Computed values

| compound | space group | system | functional | volume per atom [Å^3/atom] | expt. |
|---|---|---|---|---|---|
| Zr3S3Se2Te | P3m1, no. 156 | (0001)-plane biaxial strain: -0.8% | rev-vdW-DF2 | 24.1 | - |
| Ni5AgIn9 | P31m, no. 157 | (0001)-plane biaxial strain: +2% | PBEsol | 18.5 | - |
| LaTaO4 | I41/a | - | PET-OMat-S (machine-learned potential) | 14.4 | LaTaO4 (Cmc21): volume 13.72 Å³/atom (diffraction) |
| HfZrTiTe6 | Cm, no. 8 | - | rev-vdW-DF2 | 28.8 | - |
| B2 RhIn | - | - | PET-OMAD-S (machine-learned potential) | 16.2 | volume 16.32 Å³/atom (diffraction) |
| Pd3Cu2In2 | R-3m, no. 166 | (0001)-plane biaxial strain: -1% | HSEsol | 15.2 | - |
| In2Ga2ZnCuO8 | Pm, no. 6 | uniaxial strain ∥ [010]: +2% | PBEsol | 11.7 | - |
| Ga3Al2As5 | I-4m2 | -1% biaxial strain in the (001) plane | GFN1-xTB (tight binding) | 22.9 | - |